Computed values

Compound	Symmetry	System	Method	Result	expt.
OsO2	P42/mnm	+2% biaxial strain in the (001) plane	r2SCAN	minimum optical phonon frequency ω_min at the Γ point (imaginary modes negative) 158.7 cm-1	-
perovskite KMgF3	Pm-3m	-	WC	calculated Eg 7.0 eV	-
HfSiC2	P3m1	-	PBE	hole eff. mass (directional harmonic avg.) 0.912 m_0	-
TiTa2C3	P-3m1	-	PBEsol	average volume per atom 11 Å³/atom	-
c-BN	-	-	HSE06@PBE	calculated Eg 5.9 eV	band gap = 6.17 eV (zincblende)
Mo2TaWN2	P4mm	-	r2SCAN	average volume per atom 12 Å³/atom	-
TiMoN	R3m	on the lattice of TiMoC	PBEsol	bulk resistivity at room temperature 31 μΩ-cm	-
GaAl2AsSb2	Cm	-	PET-MAD-S 1.6 (machine-learned potential)	incompressibility 55 GPa	-
zinc-blende CdTe	F-43m	+1.2% biaxial strain in the (001) plane	Stillinger-Weber (force field)	energy relative to the unstrained structure 1.414 meV per atom; average in-plane normal stress (+ tensile, − compressive) 0.542 GPa	-
Ta	Im-3m	+1.5% biaxial strain in the (001) plane, other dimensions held	PBEsol	(ρλ)_ab 4.320 10⁻¹⁶ Ω m²; ρλ along the c-axis 4.167 10⁻¹⁶ Ω m²; energy relative to the unstrained structure 11.10 meV per atom; average in-plane normal stress (+ tensile, − compressive) 6.345 GPa	-
fcc Al	-	at 6 GPa	PET-OMAD-S (machine-learned potential)	Hill-averaged shear modulus GH 47.81 GPa; isotropic Young's modulus in the Voigt–Reuss–Hill (VRH) scheme 125.4 GPa; single-crystal elastic constant C11 162.0 GPa; single-crystal elastic constant C12 85.08 GPa; single-crystal elastic constant C44 55.31 GPa; Voigt-Reuss-Hill Poisson ratio ν_VRH 0.311	Al (Fm-3m) at ambient pressure: shear modulus = 25 GPa (approximate), C44 = 28.34 GPa (single crystal, 298 K); Al (fcc, Fm-3m) at ambient pressure: Young's modulus = 70 GPa, C11 = 108 GPa (single crystal, 298 K), C12 = 60.8 GPa (single crystal), Poisson's ratio = 0.345
V2TaNbC4	P4/mmm	-	PBEsol	average volume per atom 10 Å³/atom	-
rock-salt SrSe	Fm-3m	-	PBEsol	Hill-averaged shear modulus GH 29.45 GPa; isotropic Young's modulus in the Voigt–Reuss–Hill (VRH) scheme 72.96 GPa; single-crystal elastic constant C11 108.6 GPa; single-crystal elastic constant C12 15.49 GPa; single-crystal elastic constant C44 21.49 GPa	-
alpha-quartz SiO2	P3221	-	GLLB-SC	calculated minimum vertical band gap 10.04 eV	SiO2 (P42/mnm): optical gap = 8.75 eV (single crystal, 290 K, optical absorption threshold)
zinc-blende GaSb	F-43m	-1% uniaxial strain along [001]	PET-MAD-S 1.6 (machine-learned potential)	energy relative to the unstrained structure 0.376 meV per atom; uniaxial stress σ (positive in tension) -0.459 GPa	-
TiAlN2	P-4m2	-	PBEsol	incompressibility 200 GPa	-